| formula | symmetry | case | theory | remark | result | lab value |
|---|---|---|---|---|---|---|
| ordered WS1.5Se0.5 | Cm | at 2 GPa | PET-OMat-S+D3(BJ) (machine-learned potential) | - | V/N 17.6 Å3/atom | - |
| PbSi2C3 | Imm2 | +0.8% uniaxial strain along [010] | PET-MAD-S 1.6+D3(BJ) (machine-learned potential) | - | minimum optical phonon frequency ω_min at the Γ point (imaginary modes negative) 154.7 cm-1 | - |
| Pd5TlAs | P4/mmm | +2% uniaxial strain along [100] | PET-OMat-S (machine-learned potential) | - | V/N 17.0 Å3/atom | - |
| YInN2 | P4/mmm | -2% biaxial strain in the (001) plane | PBEsol | - | total density of states (TDOS) at E_F 0.013 states/eV per atom; E(ε) − E(0) 12.56 meV/atom; direction-averaged in-plane stress σ_ip (positive for tension) -7.708 GPa | - |
| ordered Na0.75Li0.25S | P-6m2 | -2% uniaxial strain along [0001] | GW (G0W0 from PBE) | - | calculated bandgap energy 2.90 eV | - |
| NbMoO5 | Amm2 | +2.4% biaxial strain in the (001) plane | PBEsol | - | largest Nb–ligand distance in the first coordination shell 2.021 angstrom; strain perpendicular to the (001) plane -2.105 % | - |
| CSi3 | P3m1 | - | PBE | - | density of states within about 0.2 eV of the Fermi energy 0.218 states/eV per atom; average Fermi velocity 4.916 10⁵ m/s | - |
| Ta2O5 | Pmmn | - | BLYP | - | V/N 14.5 Å3/atom | Ta2O5 (Pmmm): volume = 12.73 Å³/atom (diffraction) |
| zinc-blende GaAs | F-43m | +1.6% uniaxial strain along [110], other dimensions held | SevenNet-0 (machine-learned potential) | - | minimum optical phonon frequency ω_min at the Γ point (imaginary modes negative) 212.5 cm-1 | - |
| TiS2 | P-3m1 | - | PBE+D3(BJ) | - | minimum optical phonon frequency ω_min at the Γ point (imaginary modes negative) 171.4 cm-1 | - |
| CdCuCo4O8 | F-43m | - | CHGNet 0.3.0 (machine-learned potential) | - | minimum optical phonon frequency ω_min at the Γ point (imaginary modes negative) 85.33 cm-1 | - |
| BaSrMgWO6 | F-43m | - | HSE06@PBE | - | calculated minimum direct band gap 4.670 eV | - |
| Ba2TiRuO6 | P4/mmm | -0.5% biaxial strain in the (001) plane | PBE | doubtful | magnetic moment per atom 0.06 μB/atom | - |
| Sb2STe2 | R3m | at 1.5 GPa | PBE+D3 | - | calculated bandgap energy 0.27 eV | - |
| CeLaRu4 | F-43m | at 8 GPa | MACE-MPA-0 (machine-learned potential) | - | V/N 17.6 Å3/atom | - |
| PbMnCl2I2 | - | isolated sheet, +4.8% biaxial strain in its plane | revPBE | - | m_h* (harmonic average over directions) 2.191 m₀; largest atomic spin magnetic moment 4.351 μB | - |
| BiCrO3 | P4mm | at 6 GPa | SevenNet-0 (machine-learned potential) | - | V/N 11.9 Å3/atom | BiCrO3 (C2/c) at ambient pressure: volume = 11.79 Å³/atom (130 K, diffraction) |
| ordered Ba0.5Sr0.5HfO3 | Imm2 | - | SevenNet-l3i5 (machine-learned potential) | without LO-TO splitting | highest optical phonon frequency at Γ 789 cm-1 | - |
| ordered Ge1.5Si1.5N4 | Pm | -1% biaxial strain in the (010) plane | PBEsol | - | calculated bandgap energy 3.39 eV | - |
| Cs2CuFeF6 | P-3m1 | - | PBE+U | - | a 6.403 angstrom; c-axis length 5.455 angstrom | - |
| ZnTiFeO4 | P4_122 | - | PBE+U | - | a 6.185 angstrom; c-axis length 8.386 angstrom | - |
| CuSb2GaS5 | P3m1 | - | PBEsol+D3(BJ) | - | density of states within about 0.2 eV of the Fermi energy 0.178 states/eV per atom | - |
| Ag3Cu3Bi2 | Pmm2 | - | vdW-DF-cx | - | V/N 18.1 Å3/atom | - |
| HfVO4 | P-421m | spins ferromagnetic | TPSS | doubtful: it includes the strain energy of another functional's geometry | E_f -2.90 eV/atom | - |
| A-type Y2O3 | P-3m1 | on the lattice of Gd2O3 | PBEsol | - | calculated minimum direct band gap 4.260 eV | unstrained Y2O3 (cubic, Ia-3): band gap = 5.6 eV |
| CSi5 | P3m1 | - | r2SCAN | - | E_f 0.26 eV/atom | - |
| ordered PtS0.5Se1.5 | P1 | - | r²SCAN+rVV10 | doubtful: it includes the strain energy of another functional's geometry | total energy with respect to the Pm-ordered phase -0.115 meV/atom | - |
| PbVO3 | P4mm | -0.8% biaxial strain in the (110) plane | PBEsol | - | calculated bandgap energy 0.00 eV | - |
| Ga2Al2NP3 | Pm | - | PBE | - | density 3.479 g cm⁻³; mean NN distance 2.128 angstrom; a 6.379 angstrom; lattice parameter b 7.439 angstrom; c-axis length 6.382 angstrom; conventional unit-cell parameter β 108.8 deg | - |
| barium monoferrite (BaFe2S4) | I4/m | +0.8% biaxial strain in the (001) plane | AM05 | - | magnetic moment per atom 0.00 μB/atom | - |
| ReO3-type WO3 | - | +2% biaxial strain in the (110) plane, other dimensions held | PBE | - | E(ε) − E(0) 18.12 meV/atom; direction-averaged in-plane stress σ_ip (positive for tension) 10.03 GPa | - |
| Na2Hg2CTe | P-6m2 | - | LDA | - | V/N 22.7 Å3/atom | - |